Computed values

At the r²SCAN level, InAl₂N₃ [P3̄m1] (pressure: 3 GPa) shows a lattice constant a of 2.989 Å, a lattice constant c of 7.426 Å, a density of 6.094 g/cm³, a mean distance to the nearest neighbour of 2.087 Å, a shortest distance from N to its first shell of neighbours of 2.047 Å and a longest distance from N to its first shell of neighbours of 2.259 Å.
Experiment gives unstrained ZnO (wurtzite, P63mc) a = 3.25, c = 5.21 Å (300 K). Experiment gives unstrained ZnO (zincite, P63mc) a density of 5.61 g/cm³. According to r²SCAN, wurtzite ZnO [P63mc] (+2% uniaxial strain along [11-20]) has a lattice constant a of 3.229 Å, a lattice constant c of 5.182 Å, a density of 5.695 g/cm³, a mean distance to the nearest neighbour of 1.974 Å, a shortest distance from Zn to its first shell of neighbours of 1.974 Å and a longest distance from Zn to its first shell of neighbours of 1.982 Å.
According to PBEsol, BeZnSi₂P₄ [I4̄] has a lattice constant a of 5.218 Å, a lattice constant c of 10.32 Å, a density of 3.006 g/cm³, a mean distance to the nearest neighbour of 2.215 Å and a mean distance from P to its 4 nearest neighbours of 2.253 Å.
At the HSE06 level, ordered Ge₀.₂Si₀.₈ [I4̄m2] (pressure: 1 GPa) shows a lattice constant a of 3.867 Å, a lattice constant c of 27.28 Å, a density of 3.013 g/cm³, a mean distance to the nearest neighbour of 2.359 Å, a shortest distance from Si to its first shell of neighbours of 2.352 Å and a longest distance from Si to its first shell of neighbours of 2.385 Å.
In experiments on unstrained HfO2 (phase not stated), the density is 10.2 g/cm³. According to r²SCAN, t-hafnia (under biaxial strain of -2.4% in the (001) plane) has a lattice constant a of 3.476 Å, a lattice constant c of 5.236 Å, a density of 11.05 g/cm³, a mean distance to the nearest neighbour of 2.026 Å, a shortest distance from O to its first shell of neighbours of 2.026 Å and a longest distance from O to its first shell of neighbours of 2.026 Å.
At the r²SCAN level, SrMgAuSi₂ [F222] shows a lattice constant a of 6.125 Å, a lattice constant b of 6.134 Å, a lattice constant c of 10.89 Å, a density of 5.927 g/cm³, a mean distance to the nearest neighbour of 2.665 Å and a mean distance from Si to its 5 nearest neighbours of 2.600 Å.
According to PBEsol, ScIn2AlN4 [R3m] (-1% biaxial strain in the (0001) plane) has a lattice constant a of 3.128 Å, a lattice constant c of 31.02 Å, a density of 6.778 g/cm³, a mean distance to the nearest neighbour of 2.196 Å, a shortest distance from Sc to its first shell of neighbours of 2.203 Å and a longest distance from Sc to its first shell of neighbours of 2.218 Å.
When WP (Pnma) is measured, a = 5.722, b = 3.243, c = 6.211 Å (MnP-type orthorhombic, 300 K, Pnma setting, powder X-ray diffraction, on the paper's own axes) and the density is 12.3 g/cm³ (MnP-type). According to PBEsol, MnP-type tungsten phosphide [Pnma] has a lattice constant a of 5.686 Å, a lattice constant b of 3.227 Å, a lattice constant c of 6.224 Å, a density of 12.49 g/cm³ and a mean distance to the nearest neighbour of 2.456 Å.